First-principles data

ScHf6Pt7Ge7 [R3, No. 146] by r2SCAN meta-GGA -> cell volume per atom 19 Å³/atom
Ag5Cd3Al4 [P-6m2] by DFT (PBEsol) -> cell volume per atom 17 Å³/atom
Ga3AsO6 [R3m, No. 160] by r2SCAN+rVV10 -> cell volume per atom 12 Å³/atom
Mg6ScZr5N12 [P2/m, No. 10] by r2SCAN meta-GGA -> cell volume per atom 11 Å³/atom
Sr2CoRuO6 [C2, No. 5] by r2SCAN meta-GGA -> cell volume per atom 12 Å³/atom
Ta8W7Au6 [I4/mmm, No. 139] by r2SCAN meta-GGA -> cell volume per atom 17 Å³/atom
BiScO3 [I4/m, No. 87] by r2SCAN meta-GGA -> cell volume per atom 16 Å³/atom; vs experiment: BiScO3 (C2): volume = 13.73 Å³/atom (diffraction)
KTi12Sn2Bi4Sb8 [P6/mmm, No. 191] by r2SCAN meta-GGA -> cell volume per atom 25 Å³/atom
LaBiIn2S6 [Pmn21] by r2SCAN+rVV10 -> cell volume per atom 24 Å³/atom
LiAlGeSiN4 [Pc] by r2SCAN meta-GGA -> cell volume per atom 10 Å³/atom
TmRhGa [Pnma, No. 62] by r2SCAN meta-GGA -> cell volume per atom 18 Å³/atom
ZrNbNi6 [Pmm2, No. 25] by DFT (PBEsol) -> cell volume per atom 12 Å³/atom
Nb5N6 [Cmmm] by r2SCAN meta-GGA -> cell volume per atom 11 Å³/atom; vs experiment: Nb5N6 (P63/mcm): volume = 11.02 Å³/atom (diffraction)
rhombohedral GeSe by r2SCAN+rVV10 -> cell volume per atom 23 Å³/atom; vs experiment: GeSe (Pnma): volume = 22.91 Å³/atom (diffraction)
Ti3N4H [Cm, No. 8] by r2SCAN meta-GGA -> cell volume per atom 9 Å³/atom
Ca2WTeO8 [Pnc2, No. 30] by r2SCAN meta-GGA -> cell volume per atom 14 Å³/atom
K2HgSe [Fm-3m, No. 225] by r2SCAN+rVV10 -> cell volume per atom 30 Å³/atom
Li7CuGa8Te16 [P-4, No. 81] by r2SCAN meta-GGA -> cell volume per atom 30 Å³/atom
CaAuC4 [P6/mmm, No. 191] by r2SCAN meta-GGA -> cell volume per atom 14 Å³/atom
BiAs2PO6 [P-1, No. 2] by r2SCAN+rVV10 -> cell volume per atom 15 Å³/atom
Ti17S18 [C2, No. 5] by r2SCAN meta-GGA -> cell volume per atom 15 Å³/atom
ordered Sn0.5Ge0.5As [C2/m, No. 12] by r2SCAN+rVV10 -> cell volume per atom 26 Å³/atom
GeSClF [Pna2_1, No. 33] by HSE06 hybrid DFT -> cell volume per atom 33 Å³/atom
Rb31Ga(BF4)2Br24Cl6 [R3m, No. 160] by r2SCAN+rVV10 -> cell volume per atom 35 Å³/atom
LiTl5Sr9O12 [P31m, No. 157] by r2SCAN+rVV10 -> cell volume per atom 19 Å³/atom
Ti10N13 [C2/m, No. 12] by r2SCAN meta-GGA -> cell volume per atom 11 Å³/atom
LiMnO4 [C2/m, No. 12] by r2SCAN+rVV10 -> cell volume per atom 13 Å³/atom; vs experiment: LiMnO4 (Cmcm): volume = 12.27 Å³/atom (diffraction)
Ba12Lu22AgScO48 [Pm, No. 6] by r2SCAN meta-GGA -> cell volume per atom 15 Å³/atom
DyRuB2 [Pnma] by DFT (PBEsol) -> cell volume per atom 12 Å³/atom
Pt3Bi4 [P-3m1, No. 164] by r2SCAN+D4 -> cell volume per atom 24 Å³/atom
ScZrPd [P4/nmm, No. 129] by r2SCAN meta-GGA -> cell volume per atom 20 Å³/atom
Bi2O3 [Fd-3m], no spin by HSE06 hybrid DFT -> cell volume per atom 19 Å³/atom; vs experiment: Bi2O3 (P-421c): volume = 16.88 Å³/atom (diffraction)